Computed values

orthorhombic rubidium hexafluoroantimonate (Cmcm)
functional: DFT (PBE)
mass per unit volume: 2.18 g cm⁻³
energy relative to competing phases: 12 meV/atom
E_coh per atom: 3.84 eV/atom

Cu2GaAlSe4 (P2221)
functional: HSE06 hybrid DFT
calculated E_g^dir: 1.80 eV

monoclinic yttrium bismuth telluride (Y3BiTe6) (Pm)
functional: DFT (PBE)
mass per unit volume: 5.62 g cm⁻³
energy relative to competing phases: 42 meV/atom
E_coh per atom: 4.06 eV/atom

TlCl3 (P63/m)
functional: r²SCAN+rVV10
mass per unit volume: 4.61 g cm⁻³
energy relative to competing phases: 90 meV/atom
E_coh per atom: 2.42 eV/atom
experiment: TlCl3 (C2/m): cohesive energy = 209 kcal/mol (298 K); TlCl3 (monoclinic, C2/m): density = 4.7 g/cm³

tetradymite (Bi2Te2S)
functional: r²SCAN+rVV10
volume: 32 Å³ per atom
experiment: volume = 32.29 Å³/atom (diffraction)

triclinic Tl2Pt(CN)4 (P-1)
functional: r2SCAN meta-GGA
net spin moment: 0.0 μB per atom

MgCdSe2 (Pmc21)
functional: r²SCANh
volume: 27 Å³ per atom

Ti2InC (P63/mmc)
functional: r²SCAN+rVV10
bulk modulus: 142 GPa
experiment: bulk modulus = 148 GPa (MAX phase)

V2SnC MAX phase (P63/mmc)
functional: r2SCAN meta-GGA
mass per unit volume: 7.16 g cm⁻³
energy relative to competing phases: 38 meV/atom
E_coh per atom: 5.44 eV/atom
electronic DOS g(E_F): 0.57 per eV per atom

orthorhombic cerium tantalum boride (CeTa2B3) (Cmcm)
functional: DFT (PBE)
volume: 14 Å³ per atom

rhombohedral nickel gallium fluoride (NiGaF6) (R-3), element: Ni
functional: PBEsol+U+V
average linear-response Hubbard U: 7.15 eV
metal–ligand Hubbard ⟨V⟩ (LR): 1.31 eV
d-orbital contribution to the valence band maximum from PBEsol+U+V: 4 %

NaAg2PO4 (I-42m)
functional: HSE06 hybrid DFT
calculated E_g^dir: 3.09 eV
mass per unit volume: 5.09 g cm⁻³
energy relative to competing phases: 26 meV/atom

KCdAs (P63/mmc)
functional: a fit to the RPA's screening (on r²SCAN's bands)
reciprocal screening length: 1.10 Å⁻¹

rhombohedral mercury chromium fluoride (HgCrF6) (R-3)
functional: r²SCAN+rVV10
largest site-resolved magnetic moment: 1.61 Bohr magnetons
saturation magnetization: 0.00 T
energy of the lowest non-ferromagnetic order relative to the ferromagnetic state: -1 meV per magnetic atom

trigonal cobalt(IV) oxide (P-31m)
functional: r²SCAN+rVV10
mass per unit volume: 6.07 g cm⁻³
energy relative to competing phases: 44 meV/atom
E_coh per atom: 4.69 eV/atom
electronic DOS g(E_F): 0.08 per eV per atom

triclinic LiZnBO3 (P-1)
functional: r2SCAN meta-GGA
mass per unit volume: 3.67 g cm⁻³
energy relative to competing phases: -3 meV/atom
E_coh per atom: 5.22 eV/atom